Calculated properties

- SnInAu₂ [P6̄m2, no. 187]: DFT (LDA) volume 21.5 Å³/atom
- D022-Ga₃Ti [I4/mmm, no. 139]: DFT-PBEsol volume 15.2 Å³/atom [experiment: volume 15.67 Å³/atom (diffraction)]
- CoLiSe₂ [R3̄m, no. 166]: DFT-PBE volume 17.0 Å³/atom
- MgNa₅ [P6̄2m, no. 189]: DFT-PBEsol volume 32.4 Å³/atom
- GaBP₂ [P3m1, no. 156]: PBEsol+D3(BJ) volume 15.5 Å³/atom
- Ir₃LaB₂ [P6/mmm, no. 191]: DFT-r2SCAN volume 13.9 Å³/atom [experiment: volume 13.82 Å³/atom (diffraction)]
- CO₂-V: DFT-r2SCAN volume 7.6 Å³/atom [experiment: CO2 (Pa-3): volume 14.82 Å³/atom (150 K, diffraction)]
- Al₃BN₄ [P4̄3m, no. 215]: DFT-PBEsol volume 9.2 Å³/atom
- NbAlC [R3m, no. 160]: PET-MAD-S 1.6 (machine-learned potential) volume 12.7 Å³/atom
- rocksalt YAs [Fm3̄m, no. 225]: optB86b-vdW volume 24.3 Å³/atom [experiment: volume 24.21 Å³/atom (diffraction)]
- C54 TiSi2 [Fddd], -1.5% uniaxial strain along [010]: MACE-MPA-0 (machine-learned potential) volume 13.8 Å³/atom [experiment: unstrained TiSi2 (Fddd): volume 14.14 Å³/atom (diffraction)]
- GaInN₂ [R3̄m, no. 166]: DFT-r2SCAN volume 11.0 Å³/atom
- Zn₃La [Pm3̄m, no. 221]: DFT-r2SCAN volume 21.9 Å³/atom
- RuO₂ [P4₂/mnm, no. 136], (001) plane strained biaxially by -3%: DFT-PBE volume 10.3 Å³/atom [experiment: unstrained RuO2 (P42/mnm): volume 10.45 Å³/atom (diffraction)]
- AuBiIn [F-43m]: DFT-PBEsol volume 26.0 Å³/atom
- L12 Cu₃Al: SCAN volume 11.8 Å³/atom
- graphite (C) [P63/mmc], at 8 GPa: rev-vdW-DF2 volume 7.7 Å³/atom [experiment: C (P63/mmc) at ambient pressure: volume 8.82 Å³/atom (diffraction)]
- VZrC₂ [P4/mmm, no. 123]: DFT-PBEsol volume 10.8 Å³/atom
- wurtzite ZnTe [P63mc], at 4.5 GPa: bond-order (force field) volume 25.7 Å³/atom [experiment: ZnTe (P63mc) at ambient pressure: volume 27.59 Å³/atom (diffraction)]
- rock-salt TiC [Fm-3m]: optB88-vdW volume 10.2 Å³/atom [experiment: volume 10.13 Å³/atom (diffraction)]
- W₂Ta [I4/mmm, no. 139]: DFT-PBEsol volume 16.2 Å³/atom
- delafossite AlCuO₂ [R3̄m, no. 166], pressure: 6 GPa: DFT-PBEsol volume 9.6 Å³/atom [experiment: AlCuO2 (R-3m) at ambient pressure: volume 10.04 Å³/atom (diffraction)]
- AlBaGeH [P3m1, no. 156]: DFT-PBEsol volume 20.6 Å³/atom [experiment: volume 21.32 Å³/atom (300 K, diffraction)]
- RbAuTe [P63/mmc]: DFT (LDA) volume 31.3 Å³/atom [experiment: volume 32.81 Å³/atom (diffraction)]